Calculated properties

* ordered Sn0.5Si0.5O2 [No. 149], biaxially strained by +1.5% in the (0001) plane: r²SCAN volume 19.8 Å³/atom
* Sn2In6Ag2AuCu5 [No. 42], biaxially strained by +1.2% in the (010) plane: PET-OMAD-S (machine-learned potential) energy relative to the unstrained cell 1.367 meV/atom, mean in-plane stress, positive in tension 0.927 GPa
* BiZn2Cs2P [No. 187]: LDA reflectance at 589 nm 36.28 %, refractive index at 589 nm 3.438, extinction coefficient at 589 nm 1.373, refractive index at 193 nm 1.164, extinction coefficient at 193 nm 1.554
* B20 chromium monogermanide [No. 198]: N12 density of states within about 0.2 eV of the Fermi level 1.067 states/eV per atom, spin polarisation near the Fermi level 25.37 %, largest spin moment on one atom 0.700 μB
* Mn3N [No. 182], biaxially strained by +1.6% in the (10-10) plane: PBEsol+DMFT largest lasting moment of a d shell in the paramagnet 3.261 μB, largest instantaneous moment of a d shell 3.506 μB
* Zr3Pt2NiGe3 [P3m1], -1% biaxial strain in the (11-20) plane: r2SCAN+SOC hole mass (harmonic mean over directions) 0.467 m_e, energy relative to the unstrained cell 3.240 meV/atom, mean in-plane stress, positive in tension -2.827 GPa
* Cd2Co3 [No. 123]: SevenNet-0 (machine-learned potential) (remark: doubtful: it relaxed to a cell whose proportions differ from the given one's by over 8%) energy of formation 0.29 eV/atom
* Ge2CuS3 [No. 164]: WC volume 16.8 Å³/atom
* Hf2WPt [P4/mmm]: PBEsol energy of formation -0.53 eV/atom
* Sr3SiO [No. 62]: SCAN0 calculated band gap 1.53 eV; vs measured: optical gap 0.84 eV (from a Tauc plot for a direct gap, at room temperature, by diffuse reflectance, on a pressed powder)
* ZnHg3Mg2S6 [No. 156], under an applied pressure of 2 GPa: PBEsol mean electron mass 0.10 m_e
* Al2MgTe4 [No. 40]: MACE-MPA-0 (machine-learned potential) energy of formation -0.58 eV/atom
* Ga4InHgSe8 [No. 111], biaxially strained by +0.5% in the (001) plane: r²SCAN volume 26.8 Å³/atom
* Ba2Ru2O7 [Fd-3m]: PBEsol volume 13.5 Å³/atom
* CoTi3Hf3SeS [No. 174], biaxially strained by -1.6% in the (0001) plane: r²SCAN calculated band gap 0.00 eV
* Ag8Al3Ga3 [Pm], Pm order with 29% unlike pairs: r2SCAN+D4+SOC (remark: doubtful: it includes the strain energy of another functional's geometry) energy of formation 0.00 eV/atom